Crystal, Space group, System, Functional, Remark, Result, measured
trigonal Te, P3221, "Br substituting for Te, under +1% of biaxial strain in the (0001) plane, 1 in 27", PBE+D3(BJ), "doubtful: the k-mesh, or the interpolation on it, may be too coarse", c-axis lattice parameter 6.050 Å; ⟨d⟩ from the doped site to its 2 NNs 3.150 Å; relative change in volume per atom 0.667 %, -
Si3GeO8, No. 5, -, PBE, doubtful, c-axis lattice parameter 7.105 Å; average nearest-neighbor distance around Ge (CN = 4) 1.754 Å, -
Ba2Ag2PBi, P-6m2, -, PBEsol, doubtful, c-axis lattice parameter 8.955 Å, -
Na4PBr, No. 166, "tellurium substituting for bromine (Te_Br), 1/4 substitution", PBEsol, doubtful, c-axis lattice parameter 24.80 Å, -
Ag3BO3, R-3c, -, PBE, doubtful, c-axis lattice parameter 14.44 Å, "a = 9.878, c = 13.512 Å (diffraction)"
Ga2CS, No. 160, "zinc substituting for gallium (Zn_Ga) (3-fold site), 1/14 substitution", PBEsol, -, c-axis lattice parameter 18.30 Å; relative change in volume per atom 0.018 %, -
NiO, I4/mmm, "Fe substituting for Ni, under +2.4% of biaxial strain in the (001) plane, 25% Fe", PBE, not the ground state; doubtful, c-axis lattice parameter 4.177 Å, -
MoWO6, P4mm, "H substituting for O (next to 1 W), 8.33% H", PBE, doubtful, c-axis lattice parameter 4.067 Å; average nearest-neighbor distance at the doped site 1.757 Å, -
CeAuSn, No. 186, "lanthanum substituting for cerium (La_Ce), 25% La-doped", PBE, doubtful, c-axis lattice parameter 7.722 Å, -
BeBr2, No. 152, "aluminum substituting for beryllium (Al_Be), 1/9 substitution", PBE, -, c-axis lattice parameter 7.176 Å; ⟨d⟩ from the doped site to its 4 NNs 2.576 Å; relative change in volume per atom 3.430 %, -
Rb2Ca2AsSb, No. 99, "europium substituting for rubidium (Eu_Rb) (next to 4 As, 4 Ca, 4 Rb and 2 Sb), (001)-oriented, in-plane biaxial strain of +1.5%, 1 of 8 sites doped", PBEsol, -, c-axis lattice parameter 7.933 Å; ⟨d⟩ from the doped site to its 14 NNs 4.065 Å; relative change in volume per atom -1.583 %, -
KBi2, No. 141, "ε_biaxial = +3.6%, strain plane (001)", PBEsol, "doubtful: the k-mesh, or the interpolation on it, may be too coarse", c-axis lattice parameter 9.001 Å, -